r2SCAN gives cubic NbIr<sub>7</sub> (Fm-3m) an electronic density of states near the Fermi level (within about 0.4 eV) of 0.711 states/eV per atom.

PET-OMAD-S (machine-learned potential) gives InGa3Al4As8 (C2) a formation energy of -0.34 eV/atom.

HSE06 predicts that chalcopyrite zinc tin nitride(1 1 0) surface (I-42d) (t<sub>film</sub> = 6.7 Å) has a surface formation energy of 1.62 J/m2.

r2SCAN predicts that Zn incorporated on the Au sublattice in tetragonal BaMg<sub>2</sub>AuSi (I4mm) (substituted fraction x = 1/5) has an electronic density of states near the Fermi level (within about 0.4 eV) of 0.391 states/eV per atom.

vdW-DF-cx gives tetragonal MoAl(1 0 0) surface (P4/nmm) (t<sub>film</sub> = 9.6 Å) an electronic density of states near the Fermi level (within about 0.2 eV) of 0.793 states/eV per atom.

r2SCAN gives orthorhombic InAl<sub>2</sub>As<sub>3</sub>(1 0 0) surface (Pmn2<sub>1</sub>) (t<sub>film</sub> = 12.3 Å) a surface formation energy of 0.72 J/m2.

vdW-DF-cx gives Ag incorporated on the Ir sublattice in tetragonal Fe<sub>2</sub>Ir<sub>4</sub>GaAl (P4/mmm) (substituted fraction x = 1/16) an electronic density of states near the Fermi level (within about 0.4 eV) of 0.759 states/eV per atom, a spin polarization near the Fermi level of -63.34 %, a cell spin magnetic moment of 32.51 Bohr magnetons and a largest local spin magnetic moment μ<sub>spin</sub> of 3.049 Bohr magnetons.

AM05 gives C15 TiCo<sub>2</sub> an electronic density of states near the Fermi level (within about 0.4 eV) of 1.394 states/eV per atom.

r2SCAN gives Ge incorporated on the Zn sublattice in wolframite-type zinc tungsten oxide (substituted fraction x = 1/4) a calculated widest DOS gap near the Fermi level E<sub>F</sub> of 1.525 eV and a calculated E<sub>LUMO</sub> − E<sub>HOMO</sub> of 1.524 eV.

LDA gives rhombohedral Co<sub>4</sub>ZnGa<sub>3</sub>(11-20) surface (R-3m) (t<sub>film</sub> = 10.0 Å) (remark: doubtful: it includes the strain energy of another functional's geometry) a surface formation energy of 2.13 J/m2.

SOGGA11 predicts that Nb incorporated on the vanadium sublattice (15-fold site) in orthorhombic V<sub>3</sub>C (Cmcm) (substituted fraction x = 1/18) has an electronic density of states near the Fermi level (within about 0.4 eV) of 0.584 states/eV per atom.

TM predicts that trigonal Ba<sub>2</sub>Pt<sub>4</sub>InSn(10-10) surface (P-3m1) (t<sub>film</sub> = 12.0 Å) has a calculated band gap E<sub>g</sub> of 0.00 eV.

PBEsol gives RbNaCuAs (P21/m) (remark: doubtful) a direction-averaged optical dielectric constant of 8.393 and a directionally averaged long-wavelength refractive index of 2.897.

r²SCAN+SOC predicts that rhombohedral RbAlSbH(11-20) surface (R3m) (t<sub>film</sub> = 17.5 Å) has a conduction band minimum below the vacuum level of 2.25 eV.

r²SCAN+D3(BJ) gives a two-dimensional crystal of monoclinic TiSn<sub>2</sub>TaS<sub>8</sub> (P2/m) (1 ML) a calculated band gap E<sub>g</sub> of 0.00 eV.

MACE-MPA-0 (machine-learned potential) gives Nd2O2S (P-3m1) an atomic volume of 18.7 Å³/atom. In experiments on it, the volume is 18.31 Å³/atom (diffraction).